First-principles data

| Formula | Space group | Case | Functional | Remark | Result | expt. |
|---|---|---|---|---|---|---|
| layered LiRhO2 | R-3m | -3% biaxial strain in the (0001) plane | GW (G0W0@PBEsol) | - | calculated direct band gap 2.648 eV | - |
| SrCd₄ | No. 139 | - | DFT-PBEsol | - | D_calc 6.926 g/cm³; mean distance to the closest neighbouring atom 2.948 angstrom; lattice parameter along the a axis 4.526 angstrom; unit cell dimension c 12.57 angstrom; avg. 1NN shell distance (Cd site) 2.858 angstrom | - |
| wurtzite boron monophosphide | - | +1% axial strain in the [0001] direction | DFT-PBEsol | - | average transverse strain -0.057 % | - |
| cubic BAs | F-43m | +1.5% uniaxial strain along [111] | GFN1-xTB (tight binding) | - | directionally averaged hole effective mass (harmonic mean) 0.203 m_0; strain energy per atom 3.128 meV/atom; uniaxial stress (+ tensile, − compressive) 5.041 GPa | - |
| K2PdF4 | P4/mmm | - | rev-vdW-DF2 | - | volume per atom 18.5 Å^3/atom | - |
| antifluorite Li2Se | Fm-3m | -1% uniaxial strain along [111] | DFT-PBEsol | without LO-TO splitting | highest Γ-point phonon frequency 361 cm^-1 | - |
| LuTlSe₂ | No. 166 | constrained to the ScTlSe₂ lattice | DFT-r2SCAN | - | mean distance to the closest neighbouring atom 2.892 angstrom; avg. NN distance at the Lu site (6 neighbors) 2.781 angstrom | - |
| AlB2N2P | I-4m2 | -3.6% uniaxial strain along [100], other dimensions held | DFT-PBEsol | - | mean distance to the closest neighbouring atom 1.737 angstrom; shortest center-to-vertex distance in the B coordination polyhedron 1.660 angstrom; longest B–neighbour distance in the first coordination sphere 1.903 angstrom | - |
| fluorite-type SnO2 | Fm-3m | - | WC | doubtful: the gap is so narrow that the bands may be crossed or inverted | calculated bandgap 0.06 eV | SnO2 (P42/mnm): band gap = 3.5 eV (n-type electrode) |
| Hf₂ZrC₂N | No. 156 | - | DFT-r2SCAN | without LO-TO splitting | highest Γ-point phonon frequency 656 cm^-1 | - |
| RuCu₂Al | No. 216 | - | DFT-PBEsol | - | intraband plasma frequency ω_p (isotropic average) 4.744 eV; direction-averaged ρλ 13.21 10⁻¹⁶ Ω m²; Hill-averaged Poisson ratio 0.357 | - |
| sulvanite Cu3NbTe4 | P-43m | - | DFT-PBEsol | - | compression modulus 37 GPa | - |
| RbLuSe₂ | No. 166 | constrained to the RbLuS₂ lattice | HSE06@PBE | - | calculated bandgap 2.37 eV | - |
| AlBP2 | P-4m2 | - | DFT-PBEsol | - | second-order elastic constant C13 74.34 GPa; second-order elastic constant C33 238.1 GPa; second-order elastic constant C44 87.77 GPa; Hill-averaged Poisson ratio 0.234; H_V (empirical estimate) 11.26 GPa; polycrystalline longitudinal elastic wave velocity v_l 9.031 km/s | - |
| Ca₂ZnN₂ | No. 139 | - | PBE0@PBE | - | calculated direct band gap 2.706 eV | smallest direct gap = 1.9 eV (crystalline Ca2ZnN2, powder) |
| purple plague (gold dialuminide) | No. 225 | +2% biaxial strain in (001), no Poisson relaxation | DFT-PBEsol | - | mean distance to the closest neighbouring atom 2.634 angstrom; shortest center-to-vertex distance in the Al coordination polyhedron 2.634 angstrom; longest Al–neighbour distance in the first coordination sphere 2.634 angstrom | - |
| magnesium germanium nitride (MgGeN₂) | No. 160 | +1.5% biaxial strain in (0001), no Poisson relaxation | PET-MAD-S 1.6 (machine-learned potential) | - | strain energy per atom 5.929 meV/atom; average of the two in-plane principal stresses (tension taken as positive) 5.076 GPa | - |
| sodium monoxide (Na₂O) | No. 225 | - | PET-OMAD-S (machine-learned potential) | - | compression modulus 49 GPa | bulk modulus = 55.6 GPa (synchrotron powder X-ray diffraction in a diamond anvil cell) |
| D022 niobium trialuminide | - | uniaxial strain ∥ [110]: +2%, transverse dimensions constant | DFT-PBEsol | - | DOS near E_F (about ±0.2 eV) 0.135 states/eV per atom; intraband plasma frequency ω_p (isotropic average) 1.610 eV; direction-averaged ρλ 68.69 10⁻¹⁶ Ω m²; strain energy per atom 5.961 meV/atom; uniaxial stress (+ tensile, − compressive) 5.912 GPa | - |
| MgBe₂N₂ | No. 164 | +1% axial strain in the [0001] direction | DFT-PBEsol | - | min. optical phonon freq. at Γ (imag. as negative) 314.5 cm^-1; directionally averaged lattice thermal conductivity κ_L at room temperature 38.41 W/m-K; phonon thermal conductivity κ_ph in the plane normal to c at room temperature 44.74 W/m-K; direction-averaged lattice contribution to the thermal conductivity at room temperature with every element isotopically pure 40.23 W/m-K | - |
| gallium monophosphide (GaP) | - | external pressure of 0.5 GPa | GLLB-SC | - | electron effective mass m* 0.32 m_0 | GaP (zincblende, F-43m) at ambient pressure: electron mass = 0.35 m_e |
| Heusler ScCu₂In | - | - | DFT-PBEsol | - | DOS near E_F (about ±0.2 eV) 0.362 states/eV per atom; average Fermi velocity 6.084 10⁵ m/s; Hill-averaged shear modulus G_H 51.51 GPa; aggregate Young's modulus Y (VRH) 133.8 GPa; second-order elastic constant C11 146.5 GPa; second-order elastic constant C12 93.08 GPa | - |
| copper diselenide (CuSe₂) | No. 205 | - | DFT-PBEsol | - | volume per atom 18.4 Å^3/atom | CuSe2 (Pnnm): volume = 19.43 Å³/atom (diffraction) |
| Al₂PSb | No. 115 | +1.5% axial strain in the [001] direction | PBEsol on HSE06 bands + SOC | doubtful | mean mobility of electrons over crystal directions at room temperature 664.0 cm² V⁻¹ s⁻¹; electron mobility μ_e in the loading direction at room temperature 955.9 cm² V⁻¹ s⁻¹; mean transverse electron mobility (⊥ to the loading axis, 300 K) 518.1 cm² V⁻¹ s⁻¹; one-third of the trace of the hole mobility tensor at room temperature 663.7 cm² V⁻¹ s⁻¹; μ_p (∥ stress, 300 K) 439.5 cm² V⁻¹ s⁻¹ | - |